DFT results

crystal & symmetry & case & theory & remark & result & experimental value \\
\hline
trigonal bismuth oxysulfide & P-3m1, No. 164 & biaxial ε∥ = -1%, (0001) plane & GGA-PBEsol & - & atomic volume 18.1 Å³ per atom & - \\
orthorhombic Sc3Te & Cmcm, No. 63 & - & rMS-RPBEl & doubtful: it includes the strain energy of another functional's geometry & formation enthalpy -0.63 eV per atom & - \\
monoclinic Na3Ag2AuF6 & C2/m, No. 12 & biaxial ε∥ = +0.8%, (001) plane & r²SCAN & - & low-frequency dielectric constant 5.3 & - \\
rhombohedral silver indium telluride & R3m, No. 160 & - & vdW-DF-cx & - & atomic volume 33.7 Å³ per atom & AgInTe2 (I-42d): volume = 33.02 Å³/atom (diffraction) \\